With r2SCAN, we obtain for the (100) surface of tetragonal YOF (P4/nmm) (5.7 Å film) an E$_{vac}$ − E$_{VBM}$ of 4.83 eV.
With PBE+D3(BJ), we obtain for the (1 0 0) surface of tetragonal Zn$_{5}$S$_{2}$Se$_{2}$Te (I-4m2) (6.1 Å film) an E$_{vac}$ − E$_{VBM}$ of 5.22 eV.
With optB86b-vdW, we obtain for a 2D slab of 3R-MoSSe (R3m) (3 layers) (remark: doubtful) an E$_{vac}$ − E$_{VBM}$ of 6.00 eV.
With PBE+D3(BJ), we obtain for the (11-20) surface of LuCuS2 (P3m1) (7.6 Å film) an E$_{vac}$ − E$_{VBM}$ of 4.67 eV.
Calculations on a RbPb₂AsBr₂(112̄0) slab (P6̄m2, hexagonal) (6.4-Å-thick slab) with PBEsol yield an E$_{vac}$ − E$_{VBM}$ of 4.38 eV.
With PBE, we obtain for the (0 0 1) surface of orthorhombic CsI$_{3}$ (Pnma) (5.0 Å film) an E$_{vac}$ − E$_{VBM}$ of 6.03 eV.
Calculations on a sheet of PbZnSe2 (R3m) (4 layers) with PBE+D3(BJ) (remark: doubtful) yield an E$_{vac}$ − E$_{VBM}$ of 5.48 eV.
Calculations on a (100) slab of MgSiO$_{3}$ (about 10 Å thick (on the ordered crystal's own axes)) with PBE yield an E$_{vac}$ − E$_{VBM}$ of 6.50 eV.
With optB88-vdW, we obtain for a 2D slab of orthorhombic ordered GeS$_{0.5}$Se$_{0.5}$ (Pmc2$_{1}$) (3 layers) (remark: doubtful) an E$_{vac}$ − E$_{VBM}$ of 4.89 eV. In experiments on GeS0.5Se0.5 (alloy, Pnma), the ionisation energy is 5.6 eV (XPS).
Calculations on the (11-20) surface of trigonal MgCdZn$_{2}$S$_{4}$ (P3m1) (3.9 Å film) with PBE+D3(BJ) yield an E$_{vac}$ − E$_{VBM}$ of 6.33 eV.
With PBEsol, we obtain for the (11-20) surface of rhombohedral ordered Ga$_{0.8}$Al$_{0.2}$P (R3m) (5.8 Å film) an E$_{vac}$ − E$_{VBM}$ of 5.47 eV.
With PBE+D3(BJ), we obtain for a 2D slab of hexagonal ordered In$_{0.5}$Ga$_{0.5}$Se (P6$_{3}$mc) (2 layers) (remark: doubtful) an E$_{vac}$ − E$_{VBM}$ of 5.38 eV.